Calculated properties

AlScBi2O6 (space group R3, #146), superlattice with a 1 + 1 repeat | LAK (remark: doubtful: it includes the strain energy of another functional's geometry) | E_form -2.45 eV per atom
BiSnNi2 (space group P-3m1, #164), superlattice with a 4 + 4 repeat | MACE-MPA-0 (machine-learned potential) | E_form -0.13 eV per atom
ordered Mo0.5W0.5B4 (space group Pmmm, #47), superlattice with a 1 + 1 repeat | GGA-PBEsol | density of states within about 0.4 eV of the Fermi energy 0.101 states/eV per atom
BiSbSTe2, sheet, bilayer, parallel stacking, Te over S | LDA (remark: doubtful) | electron affinity 5.93 eV
MoSSe, sheet, bilayer, parallel stacking, Se over S | HSE | calculated electronic band gap 1.49 eV
molybdic oxide (space group P4/nmm, #129) | r²SCAN | average volume per atom 14.2 Å^3/atom; vs expt.: MoO3 (Pnma): volume = 12.69 Å³/atom (diffraction)
W2Mo2S4Se3Te (space group Pm, #6), superlattice with a 1 + 1 repeat | rSCAN (remark: doubtful) | average electron effective mass 0.50 m_e
gallium(II) selenide, sheet, two monolayers stacked with a 180° twist, selenium above selenium | PBE+D3(BJ) | calculated minimum direct band gap 1.729 eV
ReTiS2Te2 (space group P3m1, #156) | r2SCAN+rVV10 | density of states within about 0.4 eV of the Fermi energy 0.730 states/eV per atom
BiPd4As2PBr4 (space group P1, #1), superlattice with a 2 + 2 repeat | GGA-PBE | average distance from Bi to its 4 nearest neighbors 2.766 angstrom
GeSi2 (space group I41/amd, #141) | PBE0 | calculated electronic band gap 1.75 eV
ordered Hf0.5Zr0.5Cl4 (space group P2, #3), superlattice with a 1 + 1 repeat | vdW-DF-cx | average volume per atom 27.1 Å^3/atom
Ca3La3Pb2 (space group R-3m), 2 + 2 superlattice | GGA-PBEsol | density of states within about 0.4 eV of the Fermi energy 0.836 states/eV per atom
K2TlInO2Se2 (space group Pmm2), 2 + 2 superlattice | PBE+D3(BJ) | average volume per atom 26.7 Å^3/atom
ordered W0.75Mo0.25 (space group P2/m, #10) | GGA-PBEsol | average volume per atom 15.6 Å^3/atom
zirconium ditelluride, sheet | PBE+D3(BJ) | density of states within about 0.2 eV of the Fermi energy 0.338 states/eV per atom
CdMnAsI (space group P3m1, #156) | MACE-MPA-0 (machine-learned potential) | E_form -0.12 eV per atom
CuAu-I ordered In0.5Ga0.5As (space group P-4m2, #115) | GGA-PBEsol | average volume per atom 25.4 Å^3/atom
ordered SnS0.5Te0.5 (space group Pm, #6) | MACE-MPA-0 (machine-learned potential) | E_form -0.34 eV per atom
Cd3HgS2Te2 (space group P3m1) | r²SCAN (remark: doubtful: it includes the strain energy of another functional's geometry) | E_form -0.51 eV per atom
Hg2NaSr (space group Fm-3m, #225) | GGA-PBE | calculated electronic band gap 0.00 eV
CuAl2S4, sheet | PBEsol+D3(BJ) (remark: doubtful) | work function Φ 6.60 eV
Zn2CdMgS3Te (space group Pmm2, #25), superlattice with a 2 + 2 repeat | PET-MAD-S 1.6+D3(BJ) (machine-learned potential) | E_form -1.00 eV per atom
TiHfSiGe (space group Pm, #6) | GGA-PBEsol | E_form -0.78 eV per atom
Ni2Co4FeMn (space group P3m1, #156), superlattice with a 1 + 1 repeat | MEAM (force field) | elastic modulus C44 68.31 GPa | Voigt-Reuss-Hill Poisson ratio ν_VRH 0.320 | vL (polycrystal) 5.889 km s⁻¹ | transverse acoustic velocity vT in polycrystalline form 3.031 km s⁻¹ | ΘD (elastic) 450.8 K
Nb2CN (space group P-6m2, #187), superlattice with a 3 + 3 repeat | GGA-PBE | density of states within about 0.4 eV of the Fermi energy 0.491 states/eV per atom
zirconium carbosulfide MAX phase | r²SCAN | E_form -1.59 eV per atom
antimony(III) selenide, sheet, parallel-stacked bilayer with Se directly above non-interfacial Se | PBE0@PBE (remark: doubtful: the step to a band edge, which was taken from another method's bands, may not hold here) | calculated electronic band gap 0.88 eV
ordered In0.5Ga0.5Sb (space group P3m1, #156), superlattice with a 1 + 1 repeat | PET-OMat-S (machine-learned potential) | GH 20.87 GPa | Hill-averaged Young's modulus 53.10 GPa | max. Γ phonon freq. (computed cell) 188.9 cm-1
PtSe2, sheet, two layers, parallel, Se over a deeper Se | PET-OMat-S+D3(BJ) (machine-learned potential) | binding energy per unit area between the two layers 0.646 J m⁻²
LiInAu2B4C4 (space group P-3m1), 2 + 2 superlattice | r2SCAN+rVV10 | average volume per atom 11.1 Å^3/atom
NiPd2TiSi4 (space group Pm, #6) | GGA-PBE | average volume per atom 14.4 Å^3/atom